With r²SCAN, we obtain for Sc18C2O6N9H [Pmmm] a compression modulus of 188 GPa.
With r²SCAN, we obtain for Si₂₉C₃₁ [Cm] a density ρ of 3.23 g/cm^3, a ΔE vs. competing phases of 53 meV atom⁻¹ and an atomisation energy per atom of 6.43 eV/atom.
With r²SCAN, we obtain for the holmium aluminum boride HoAlB₄ [Cmmm] a density ρ of 6.47 g/cm^3, a ΔE vs. competing phases of -4 meV atom⁻¹ and a total DOS at the Fermi energy of 0.11 per eV per atom.
Calculations on In₃AsS₃ [Cm] with AMSET without the carriers' screening of phonons (r2SCAN's bands fitted to HSE06's, with spin-orbit coupling) yield a Fröhlich scattering fraction for electrons in the impurity-free crystal at 600 K of 98 %, an AMSET peak σS² along the most favourable axis divided by σS² along the least favourable axis at equal n-type doping and 600 K of 1.6, an AMSET power factor at 600 K and optimal electron doping along the most favourable axis of 3.4 μW/(cm K²), an electrical conductivity at an electron concentration of 10¹⁹ cm⁻³ and 600 K (AMSET) of 91 S/cm and an electron mobility at n = 10¹⁹ cm⁻³ and 600 K (AMSET) of 57 cm2/V·s.
Calculations on the titanium ruthenium antimonide Ti₅Ru₅Sb [P3m1] with r2SCAN+rVV10 yield a compression modulus of 203 GPa.
With r2SCAN+U, we obtain for the chromium oxide Cr₂O₃ [C2/m] a volume of 10.3 A^3/atom. Experiment gives Cr2O3 (R-3c) a volume of 9.62 Å³/atom (diffraction).
With HSE06, we obtain for Bi₆TeO₁₂ [C2/m] a calculated band gap of 3.65 eV.
With r2SCAN+U, we obtain for TiTaO4 [P21/c] a net magnetic moment μ of 0.00 μB/atom.
With vdW-DF-cx, we obtain for the platinum sulfide Pt₃S₂ [R3̄m] a net magnetic moment μ of 0.00 μB/atom.
Calculations on Mg4CdSe5 [P3m1] with self-consistent phonons (a learned potential corrected by r2SCAN+rVV10, on DFT's structure as the potential relaxed it when warm) yield an onset temperature of phonon stability (SCPH, ML potential corrected to r²SCAN) of 0.0 K, a lattice anharmonicity σ at room temperature (SCPH with an r²SCAN-corrected force field, zero-point effects omitted) of 0.23, a SCPH static frequency of the lowest cell-doubling phonon at room temperature with an r2SCAN-corrected MLIP of 36 1/cm, a static frequency of the lowest-lying zone-centre optic mode at room temperature by SCPH with an interatomic potential corrected to the r2SCAN level of 18 1/cm, a static ω of the lowest optical phonon at Γ (if polar, T = 300 K, SCPH, r²SCAN-corrected ML potential) of 18 1/cm and a static frequency of the softest supercell mode at room temperature from SCPH with an r2SCAN-corrected MLIP of 18 1/cm.
With Meep, on r2SCAN, we obtain for the hafnium ruthenium arsenide Hf₄Ru₇As₆ [P2₁/m] an extinction ratio of the wire grid at 365 nm of 35.5 dB and a wire-grid transmittance T at λ = 365 nm of 64 %.
With HSE06, we obtain for the magnesium titanium oxide Mg₆TiO₈ [Fm3̄m] a net magnetic moment μ of 0.00 μB/atom.
Calculations on the (10-3) surface of Li4Al8Nb3VN16 [P21] with r²SCAN (remark: perhaps lowered by a distortion) yield a specific surface energy of 1.80 J/m2.
With HSE06, we obtain for BaNbO2N [Pmc21] a calculated band gap of 2.78 eV. When BaNbO2N (alloy, Pm-3m) is measured, the band gap is 1.7 eV.
Calculations on the copper mercury aluminum selenide CuHg₂AlSe₄ [I4̄2m] with HSE06 yield a heat of formation of -0.55 eV/atom.
Calculations on the (100) surface of YTcB2 [Pnma] with r²SCAN yield an E_vac − EF of 3.72 eV.